DFT results

Crystal  Symmetry  Case  measured  Theory  Remark  Result
CrSb2  Pnnm  -  ordered moment = 1.94 μB (marcasite, for Cr, neutron diffraction)  optB88-vdW  -  spin moment of Cr 2.63 μB
B3Cr5  I4/mcm  -  -  r2SCAN0  -  spin moment of Cr 2.58 μB
Cr2(SO4)3  R-3  -  -  vdW-DF-cx  -  spin moment of Cr 2.37 μB
CdCr2S4 thiospinel  -  r2SCAN-optimized structure  ordered moment = 3 μB (normal cubic spinel, single crystal, for Cr, 2 K, SQUID magnetometry)  PBEsol with its own U and V  -  spin moment of Cr 3.09 μB
CrF3  R-3c  -  ordered moment = 3 μB (for Cr, 4.2 K)  r2SCAN+D4  -  spin moment of Cr 2.37 μB
CrF2  P2_1/c  -  ordered moment = 3.96 μB (distorted rutile, for Cr)  PBE+U  -  spin moment of Cr 3.11 μB
CaTi2O4-type Cr2MgO4  -  -  Cr2MgO4 (phase not stated): ordered moment = 2.63 μB (for Cr, 4.2 K)  r2SCANh  -  spin moment of Cr 2.38 μB
CCr2Ge MAX phase  -  -  -  revPBE+D3  -  spin moment of Cr 0.68 μB
Cr5Ge3  I4/mcm  -  -  rev-vdW-DF2  -  spin moment of Cr 0.71 μB
Cr2O3  R-3c  -  ordered moment = 2.8 μB (for Cr, 4.2 K)  PBE0  -  spin moment of Cr 2.42 μB
Cr5Si3  I4/mcm  -  -  HSE06+D3  -  spin moment of Cr 3.09 μB; spin moment of Si 0.02 μB
CrOCl  Pmmn  -  -  revTPSS  it relaxed far from the starting structure  spin moment of Cr 2.36 μB
1T-CrTe2  -  -  -  revPBE+D3  D3 may have made this false  spin moment of Cr 2.57 μB
Cr3Si  Pm-3n  -  -  SCAN  -  spin moment of Cr 1.07 μB
rhombohedral Br3Cr  -  -  ordered moment = 2.83 μB (rhombohedral BiI3 type, for Cr, polarized neutron diffraction)  BEEF-vdW  -  spin moment of Cr 2.91 μB
Cr2O4Si  Fddd  -  -  HSE06 hybrid DFT  -  spin moment of Cr 3.01 μB